When ReSeTe (P-3m1) is calculated with rVV10, the lowest optical phonon frequency at Γ (imaginary shown as negative) is 20.68 cm^-1.
When tetragonal TaGe2 (I4/mmm, No. 139) (under an applied pressure of 3 GPa) is calculated with DFT (r2SCAN), the lowest optical phonon frequency at Γ (imaginary shown as negative) is 172.0 cm^-1.
We ran SevenNet-l3i5 (machine-learned potential) on Al3InP4 (P-43m) (+1% biaxial strain in the (001) plane) and found that its lowest optical phonon frequency at Γ (imaginary shown as negative) is 102.3 cm^-1.
When tetragonal InBAs2 (P-4m2, No. 115) (+4.5% biaxial (001) strain at constant perpendicular cell length) is calculated with PET-OMAD-S (machine-learned potential), the lowest optical phonon frequency at Γ (imaginary shown as negative) is 86.08 cm^-1.
When trigonal CdHgSSe (P3m1, No. 156) ([11-20] axis strained uniaxially by -0.75%) is calculated with DFT (PBE), the lowest optical phonon frequency at Γ (imaginary shown as negative) is 27.60 cm^-1.
When LiAlS2 (R-3m) is calculated with PET-OMat-S (machine-learned potential), the lowest optical phonon frequency at Γ (imaginary shown as negative) is 180.6 cm^-1.
We ran SevenNet-l3i5 (machine-learned potential) on tetragonal LiSrGaP2 (I-4m2, No. 119) ([110] axis strained uniaxially by -2%) and found that its lowest optical phonon frequency at Γ (imaginary shown as negative) is 39.66 cm^-1.
When In3GaAlN5 (R3m) is calculated with MACE-MPA-0+D3(BJ) (machine-learned potential), the lowest optical phonon frequency at Γ (imaginary shown as negative) is 52.65 cm^-1.
We ran rVV10 on orthorhombic SnO (Pmn2_1, No. 31) (biaxial ε∥ = -1.2%, (010) plane) and found that its lowest optical phonon frequency at Γ (imaginary shown as negative) is 94.13 cm^-1.
We ran DFT (r2SCAN) on cubic Ba2ZrTiO6 (Fm-3m, No. 225) and found that its lowest optical phonon frequency at Γ (imaginary shown as negative) is 120.3 cm^-1, its one-third of the trace of the high-frequency dielectric tensor is 5.130, its polarization-averaged long-wavelength refractive index is 2.265 and its birefringence (ne − no) is 0.000.
When trigonal ordered MoS1.5Se0.5 (P3m1, No. 156) is calculated with DFT-LDA, the lowest optical phonon frequency at Γ (imaginary shown as negative) is 36.11 cm^-1.
When ZrSi7C8 (P3m1) is calculated with DFT-LDA, the lowest optical phonon frequency at Γ (imaginary shown as negative) is -51.12 cm^-1.
We ran DFT (PBEsol) on hexagonal ordered Mg0.5Zn0.5O (P-6m2, No. 187) ([0001] axis strained uniaxially by +0.8%) and found that its lowest optical phonon frequency at Γ (imaginary shown as negative) is 196.4 cm^-1, its one-third of the trace of the high-frequency dielectric tensor is 3.929 and its polarization-averaged long-wavelength refractive index is 1.982.
When tetragonal ordered AlAs0.5Sb0.5 (P-4m2, No. 115) (biaxial ε∥ = +3%, (001) plane) is calculated with DFT (PBEsol), the lowest optical phonon frequency at Γ (imaginary shown as negative) is 77.55 cm^-1.
We ran DFT (PBEsol) on hcp Mg (P63/mmc) (+1% biaxial strain in the (0001) plane) and found that its lowest optical phonon frequency at Γ (imaginary shown as negative) is 132.6 cm^-1.
We ran PBE+D3 on orthorhombic BC2N (Pmm2, No. 25) and found that its lowest optical phonon frequency at Γ (imaginary shown as negative) is 703.5 cm^-1 and its one-third of the trace of the high-frequency dielectric tensor is 5.728.
We ran GFN1-xTB (tight binding) on 2H-WSe2 and found that its lowest optical phonon frequency at Γ (imaginary shown as negative) is 23.74 cm^-1.
We ran PET-OMat-S (machine-learned potential) on rhombohedral ordered Cd0.5Zn0.5S (R3m, No. 160) (-1.5% biaxial (10-10) strain at constant perpendicular cell length) and found that its lowest optical phonon frequency at Γ (imaginary shown as negative) is 51.12 cm^-1.
When a sheet of Hf2Zr3S10 (-1.2% biaxial strain in its plane) is calculated with PET-MAD-S 1.6 (machine-learned potential), the lowest optical phonon frequency at Γ (imaginary shown as negative) is 26.03 cm^-1.
We ran DFT (PBEsol) on tetragonal BaSrPCl (P4/mmm, No. 123) and found that its lowest optical phonon frequency at Γ (imaginary shown as negative) is 32.04 cm^-1.
When trigonal YScLa2O6 (P-3m1, No. 164) is calculated with SevenNet-0 (machine-learned potential), the lowest optical phonon frequency at Γ (imaginary shown as negative) is -171.9 cm^-1.
We ran DFT (PBE) on δ′-NbN and found that its lowest optical phonon frequency at Γ (imaginary shown as negative) is 167.0 cm^-1.
When 4H-SiC (+3% [0001] uniaxial strain, lateral dimensions fixed) is calculated with DFT (PBE), the lowest optical phonon frequency at Γ (imaginary shown as negative) is 189.6 cm^-1, the one-third of the trace of the high-frequency dielectric tensor is 7.240, the polarization-averaged long-wavelength refractive index is 2.691 and the birefringence (ne − no) is 0.104. Experimentally, SiC (4-layer polytype, P63mc) has a size of the birefringence of 0.0543 (doped, at 584 nm, interference fringes in a prism). Experimentally, unstrained SiC (4H, P63mc) has an electronic permittivity of 6.78 (along c) and a refractive index of 2.6 (300 K, approximate, below the gap and above infrared absorption bands).
When rock-salt TiN (Fm-3m, No. 225) (biaxial ε∥ = +1.5%, (110) plane) is calculated with DFT (PBE), the lowest optical phonon frequency at Γ (imaginary shown as negative) is 460.7 cm^-1.
When a sheet of NbSe2 (constrained to the MoSe2 lattice) is calculated with DFT (PBE), the lowest optical phonon frequency at Γ (imaginary shown as negative) is 127.2 cm^-1.
When trigonal Ga4TeSeS2 (P3m1, No. 156) is calculated with SevenNet-0+D3(BJ) (machine-learned potential), the lowest optical phonon frequency at Γ (imaginary shown as negative) is 17.47 cm^-1.
We ran MACE-MPA-0 (machine-learned potential) on monoclinic Sc2GaAl3N6 (Cm, No. 8) and found that its lowest optical phonon frequency at Γ (imaginary shown as negative) is 94.61 cm^-1.
We ran BLYP on TiGeO4 (F-43m) (at 1.5 GPa) and found that its lowest optical phonon frequency at Γ (imaginary shown as negative) is -106.7 cm^-1.
We ran PET-OMAD-S (machine-learned potential) on Zn7SSe6 (Imm2) and found that its lowest optical phonon frequency at Γ (imaginary shown as negative) is 40.33 cm^-1.
We ran SevenNet-l3i5 (machine-learned potential) on rhombohedral ordered Cd0.5Zn0.5Se (R3m, No. 160) (biaxial ε∥ = +1.5%, (0001) plane) and found that its lowest optical phonon frequency at Γ (imaginary shown as negative) is 43.56 cm^-1.
When scheelite-type SrWO4 ([001] axis strained uniaxially by +1.2%) is calculated with DFT (PBEsol), the lowest optical phonon frequency at Γ (imaginary shown as negative) is 66.13 cm^-1, the one-third of the trace of the high-frequency dielectric tensor is 3.623, the polarization-averaged long-wavelength refractive index is 1.903 and the birefringence (ne − no) is 0.018. When unstrained SrWO4 (I41/a) is measured, the refractive index is 1.8618 (at 589 nm, in the basal plane).
When trigonal ordered AlSe0.75S0.25 (P3m1, No. 156) is calculated with PBE+D3(BJ), the lowest optical phonon frequency at Γ (imaginary shown as negative) is 22.90 cm^-1, the one-third of the trace of the high-frequency dielectric tensor is 6.604, the polarization-averaged long-wavelength refractive index is 2.570 and the birefringence (ne − no) is -0.318.